crystal, space group, system, theory, remark, result, experiment
rock-salt LaS, Fm-3m, -, SevenNet-0 (machine-learned potential), -, highest phonon frequency at q = 0 for the cell used in the calculation 267.9 cm⁻¹, -
FeI₃O₉, P6₃, +0.8% uniaxial strain parallel to [0001], SevenNet-0 (machine-learned potential), not the ground state, volume 15.8 Å3/atom, -
CdZn₃S₄, Pm, -, DFT (PBE), -, theoretical E_gap 1.81 eV, "Cd0.25Zn0.75S (alloy, P63mc): band gap 3.2 eV (film, optical absorption)"
Na₃H₆TaO₇, R3, -, PBE0, -, theoretical E_gap 6.65 eV, -
ZrTi3Nb2N6, P4/mmm, +4.5% uniaxial strain along [100], r2SCAN meta-GGA, -, volume 10.6 Å3/atom, -
Ga4SbP4As, R3m, -, r2SCAN meta-GGA, -, density of states within about 0.2 eV of the Fermi energy 0.280 states/eV per atom, -
InGaAsSb, R3m, -, DFT (PBE), -, lowest q = 0 optical phonon frequency ν_opt (minus sign if imaginary) 42.05 cm⁻¹, -
SiGe, I-4m2, -, DFT-LDA, -, volume 16.3 Å3/atom, -